Simulation summary

minrecordite (CaZn(CO<sub>3</sub>)<sub>2</sub>) | HSE06 | calculated E<sub>g</sub>^dir: 7.05 eV
CrRuP in Pnma | HSE06 | calculated E<sub>g</sub>^dir: 0.50 eV
LiNiNbO<sub>4</sub> in P4<sub>3</sub>22 | r2SCAN+U | calculated E<sub>g</sub>^dir: 4.17 eV | calculated band gap with SOC: 3.52 eV
Hf<sub>3</sub>SnO<sub>8</sub> in P2 | HSE06 | calculated E<sub>g</sub>^dir: 5.65 eV | calculated band gap with SOC: 5.52 eV | mass density: 8.90 g/cc | decomposition energy ΔE<sub>d</sub> (compound minus competing phases): 31 meV atom⁻¹
actinium mononitride in P6<sub>3</sub>mc | HSE06 | calculated E<sub>g</sub>^dir: 1.56 eV | calculated band gap with SOC: 0.84 eV
CaVO<sub>2</sub> in I4<sub>1</sub>/amd | HSE06 | calculated E<sub>g</sub>^dir: 3.52 eV
NaNdO2 in I41/amd | HSE06 (remark: 4f levels left out) | calculated E<sub>g</sub>^dir: 4.99 eV | calculated band gap with SOC: 4.89 eV
CuGeAsS in R3m | HSE06 | calculated E<sub>g</sub>^dir: 0.45 eV | calculated band gap with SOC: 0.45 eV
Bi<sub>2</sub>ScS<sub>4</sub>Br in Pnma | HSE06 | calculated E<sub>g</sub>^dir: 2.35 eV
lithium magnesium germanate in Pc | HSE06 | calculated E<sub>g</sub>^dir: 5.90 eV; vs measured: Li2MgGeO4 (orthorhombic Pmn2_1, Pmn21): band gap = 5.47 eV (powder, 300 K, diffuse reflectance spectroscopy)
Hf3SiO8 in I-42m | HSE06 | calculated E<sub>g</sub>^dir: 6.60 eV | calculated band gap with SOC: 6.33 eV
TaSbO5 in Cc | r2SCAN+rVV10 | calculated E<sub>g</sub>^dir: 3.17 eV
Ba3Sn2O7 in I4/mmm | HSE06 | calculated E<sub>g</sub>^dir: 3.87 eV
Ba<sub>2</sub>Tm<sub>2</sub>Zn<sub>8</sub>O<sub>13</sub> in Cm | HSE06 (remark: 4f levels left out) | calculated E<sub>g</sub>^dir: 3.19 eV | calculated band gap with SOC: 3.19 eV
Ag<sub>2</sub>GeS<sub>3</sub> in Cmc2<sub>1</sub> | HSE06 | calculated E<sub>g</sub>^dir: 1.86 eV | mass density: 4.69 g/cc | decomposition energy ΔE<sub>d</sub> (compound minus competing phases): -8 meV atom⁻¹; vs measured: smallest direct gap = 2.13 eV (powder, UV-vis diffuse reflectance), density = 4.828 g/cm³ (orthorhombic, calculated from lattice parameters, X-ray)
InAl2P3 in Cc | HSE06 | calculated E<sub>g</sub>^dir: 2.51 eV
Rb<sub>6</sub>Si<sub>10</sub>O<sub>23</sub> in Amm2 | r2SCANh | calculated E<sub>g</sub>^dir: 6.10 eV | calculated band gap with SOC: 6.00 eV | mass density: 3.15 g/cc | decomposition energy ΔE<sub>d</sub> (compound minus competing phases): 1 meV atom⁻¹
ordered Mg<sub>0.5</sub>Cd<sub>0.5</sub>Se<sub>0.5</sub>S<sub>0.5</sub> in Pna2<sub>1</sub> | HSE06 | calculated E<sub>g</sub>^dir: 2.89 eV
Zr3N4 in Pnma | r2SCAN | calculated E<sub>g</sub>^dir: 1.46 eV; vs measured: Zr3N4 (cubic Th3P4 type, I-43d): band gap = 1.6 eV (direct; spectroscopy combined with theory, soft X-ray spectroscopy)
tetragonal sodium metatantalate in P4/mbm | HSE06 | calculated E<sub>g</sub>^dir: 4.16 eV | mass density: 7.03 g/cc | decomposition energy ΔE<sub>d</sub> (compound minus competing phases): 6 meV atom⁻¹; vs measured: NaTaO3 (perovskite type, Pnma): density = 7.119 g/cm³ (X-ray cell volume); NaTaO3 (perovskite, Pnma): band gap = 4.0 eV (approximate)
Gd6WO12 in R-3 | HSE06 | calculated E<sub>g</sub>^dir: 4.46 eV
Ca<sub>3</sub>Si<sub>2</sub>P<sub>4</sub> in P2<sub>1</sub>/c | HSE06 | calculated E<sub>g</sub>^dir: 1.49 eV
LiGeSbTe<sub>3</sub> in P3m1 | HSE06 | calculated E<sub>g</sub>^dir: 1.20 eV
perovskite TmRhO<sub>3</sub> | HSE06 (remark: 4f levels left out) | calculated E<sub>g</sub>^dir: 2.81 eV | calculated band gap with SOC: 2.79 eV